Computed values

Task: estimate the rev-vdW-DF2 result for In4Mn2Sc (I4/mmm) (remark: doubtful: it includes the strain energy of another functional's geometry).
Answer: formation energy 0.07 eV/atom

Q: What does r2SCAN+D3(BJ) give for InCa2 (Cmcm) (under an applied pressure of 3 GPa)?
A: The density of states within about 0.2 eV of the Fermi level is 0.606 states/eV per atom.

Q: What does rVV10 give for C12H10N2Te2 (P1) (remark: doubtful: the cell isn't fully relaxed)?
A: The lowest optical phonon at the zone centre (negative if imaginary) is 35.52 cm⁻¹.

Q: What does LDA give for SrO2 (I4/mmm) (under an applied pressure of 6 GPa)?
A: The volume is 12.4 Å³/atom.
Experiment gives SrO2 (I4/mmm) at ambient pressure a volume of 13.76 Å³/atom (diffraction).

Q: What does PBEsol give for Pb2ZnBeAs4 (P1)?
A: The volume is 24.7 Å³/atom.

Q: What does vdW-DF3-opt2 give for TaV2Si6 (C222) (-1.5% biaxial strain in the (001) plane)?
A: The volume is 13.1 Å³/atom.

Task: estimate the PET-OMAD-S (machine-learned potential) result for SnAgSb (P3m1) (remark: without LO-TO splitting).
Answer: highest zone-center phonon frequency 126 cm-1

Q: What does PBEsol give for GaHgLa (P63/mmc)?
A: The lowest optical phonon at the zone centre (negative if imaginary) is -131.5 cm⁻¹.